## GdLu6AlMo12O48 (P1)
DFT-r2SCAN results
volume: 19.2 Å³/atom

## VMoN3 (Cmcm)
DFT-r2SCAN results
bulk modulus: 264 GPa

## Cu15 Ga15 Te32 Yb1 Zn1 (No. 1)
HSEsol results
volume: 27.4 Å³/atom

## D022-TiGa₃
DFT-r2SCAN results
volume: 15.4 Å³/atom
measured: volume = 15.75 Å³/atom (diffraction)

## Al3 C1(101̄7) slab (No. 166)
DFT-r2SCAN results
surface energy: 1.35 J/m2

## Cs1 Dy1 Se3 Zn1(010) slab (No. 63)
r2SCAN+rVV10 results
surface energy: 0.39 J/m2

## Ba12MoSn2SbP12 (P1)
r2SCAN+rVV10 results
calculated band gap: 0.22 eV

## Ge1 Na1 O5 Rb1 Sn1 (No. 14)
r2SCANh results
formation energy: -1.78 eV/atom

## Cd1 Ho1 Rb1 Se3 (No. 63)
r2SCAN+rVV10 results
density: 5.70 g/cm³
energy above competing phases: 23 meV/atom

## In4 Mo3 Pd25 (No. 99)
DFT-r2SCAN results
volume: 15.4 Å³/atom

## Nb6Ni16Si7 (Fm-3m)
DFT-r2SCAN results
formation energy: -0.62 eV/atom

## Co1 Mn3 V4 (No. 229)
DFT-r2SCAN results
calculated band gap: 0.00 eV